Computed values

Calculations on VFeAs2 (No. 11) with r²SCAN yield a density of 6.99 g/cm³, a cohesive energy of 4.12 eV/atom and a states at Fermi level of 0.492 per eV per atom.

With r²SCAN, we obtain for SnS (dopant: Na, doping density: 10^18.63/cm³, growth: 300 °C at anion share 1) a log10 of the holes per cm³ of 19.46 and a supersaturation of -0.278 eV.

With LDA, we obtain for SrCaZnF$_6$ (Cmc2$_1$, no. 36) a volume of 12.9 Å³/atom.

Calculations on GaAs with 10% GaP, doped with 10^15.4 cm⁻³ Be, grown at 800 °C with anion share 0.55 with r²SCAN yield a log10 of the holes per cm³ of 15.40 and a supersaturation of -1.71 eV.

Calculations on LiInGeO$_4$ (P4$_1$22, no. 91) with G0W0 from r²SCAN yield a calculated band gap by G0W0 of 4.82 eV.

With r²SCAN, we obtain for Sr$_3$NiCu$_2$ (C2/m, no. 12) a calculated band gap of 0.00 eV.

With r²SCAN+rVV10, we obtain for a (110)-oriented surface of D022 tantalum trialuminide a surface energy of 2.23 J/m2.

With r²SCAN, we obtain for Eu$_2$NF$_2$ (P$\bar{3}$m1, no. 164) (face: (0 0 1)) a mean surface energy of the equilibrium shape of 0.51 J/m², a share of the equilibrium shape on its main form of face of 55 %, a flatness of the equilibrium shape of 2, an elongation of the equilibrium shape of 1, a sphericity of the equilibrium shape of 0.78 and a formation energy of a 5 nm particle of -2.816 eV per atom.

Calculations on Ni$_3$Pd$_2$Sb$_6$ (P$\bar{3}$m1, no. 164) with r²SCAN yield a volume of 19.4 Å³/atom.

Calculations on NiPtSn2 (P-3m1) with r²SCAN yield a density of 10.95 g/cm³, an energy above competing phases of -24 meV/atom, a cohesive energy of 4.65 eV/atom and a states at Fermi level of 0.41 per eV per atom.

With HSE06, we obtain for Y2O2(CO3) (C2/c) a calculated least direct gap of 6.16 eV.

Calculations on arsenic trioxide (As$_2$O$_3$) (Cmc2$_1$, no. 36) with r²SCAN yield a calculated band gap of 4.07 eV. In the lab, As2O3 (phase not stated) shows a band gap of 4.0 eV (approximate value).

With HSE06, we obtain for LiLuO2 (Pnma) a calculated least direct gap of 6.12 eV.

With LDA, we obtain for TiC on nitride planes Al·Al·Al·Al·Al·Al·Al·Al·Al·Al·Al·Al·Al on GaN at −2.2% strain, In in channel plane 2 (remark: planes in order from the GaN) a sheet density of 18.1 10¹²/cm², a mean barrier height of 2.47 eV, a least buckling of a nitride plane of 0.58 Å, a depth of the electron gas of 3.48 Å and a subband splitting of 1.07 eV.

Calculations on Cu$_5$Zn$_6$S$_9$ (P3m1, no. 156) with r²SCAN yield a density of 4.65 g/cm³, an energy above competing phases of 20 meV/atom, a cohesive energy of 3.41 eV/atom and a states at Fermi level of 0.19 per eV per atom.

With PBEsol, we obtain for sodium molybdate (Na$_2$MoO$_4$) (C2/m, no. 12) a net moment of 0.00 μB/atom.

With PBE, we obtain for a (0001)-oriented surface of KPa$_4$Sb$_5$ (R$\bar{3}$m, no. 166) a surface energy of 0.38 J/m2.

With r²SCAN, we obtain for a (103)-oriented surface of Pt$_5$Si$_2$ (I4/mcm, no. 140) a surface energy of 1.70 J/m2.

Calculations on sodium hexafluoroplumbate (Na$_2$PbF$_6$) (P4$_2$/mnm, no. 136) with r²SCAN+rVV10 yield a mean electron mass of 0.98 m_e.

With PBE, we obtain for a (001)-oriented surface of CsRh$_2$BiSb (I4mm, no. 107) a surface energy of 0.21 J/m2.

Calculations on GaN: GaN with 1 Al and 2 H added, and 1 Ga removed, in charge state +2, structure 63a261 with r²SCAN yield an energy from the start of -0.23 eV.

With HSE06, we obtain for Y$_2$O$_3$ with a vacant four-coordinated site next to scandium and magnesium under Δμ(O) = −2 eV conditions a depth of the first electron of 1.82 eV, a correlation energy U of 0.879 eV and a binding energy of 1.89 eV.

Calculations on Li2MgPb (Fm-3m) with r²SCAN yield a volume of 19.4 Å³/atom. In experiments on it, the volume is 19.49 Å³/atom (diffraction).

Calculations on orthorhombic tungsten diphosphide with r²SCAN yield a volume of 14.8 Å³/atom. As measured, it has a volume of 14.64 Å³/atom (diffraction).